DFT results

r2SCAN+rVV10 predicts that TaScO₃S (space group P1̄) has a mean atomic volume of 14 Å³/atom. DFT-r2SCAN predicts that rock-salt titanium carbide (space group Fm3̄m) has a mean atomic volume of 10 Å³/atom. Measurements on it find a volume of 10.13 Å³/atom (diffraction). DFT-r2SCAN gives Pt3Ge5 (space group P21/c) (no spin) a mean atomic volume of 18 Å³/atom. DFT-r2SCAN gives ZnVZr (space group P4mm) a mean atomic volume of 17 Å³/atom. r2SCAN+rVV10 predicts that Sn₂Sc₂O₅ (space group Pc) has a mean atomic volume of 15 Å³/atom. DFT-r2SCAN predicts that ZrMg₃O₅ (space group C2/m) (non-spin-polarized) has a mean atomic volume of 11 Å³/atom. r2SCAN+U predicts that Mg7Mo2O10 (space group C2) has a mean atomic volume of 10 Å³/atom. r2SCAN+U gives InCoCuO₄ (space group Amm2) a mean atomic volume of 12 Å³/atom. r2SCAN+rVV10 gives GeSi₂Se₆ (space group I4̄2d) a mean atomic volume of 26 Å³/atom. DFT-r2SCAN predicts that Zn₂La₂BN₃ (space group Pmmn) has a mean atomic volume of 15 Å³/atom. DFT-r2SCAN predicts that SnIrZr₂ (space group Pnma) has a mean atomic volume of 22 Å³/atom. r2SCANh gives ScB₃H₁₂ (space group Fm3̄c) a mean atomic volume of 9 Å³/atom.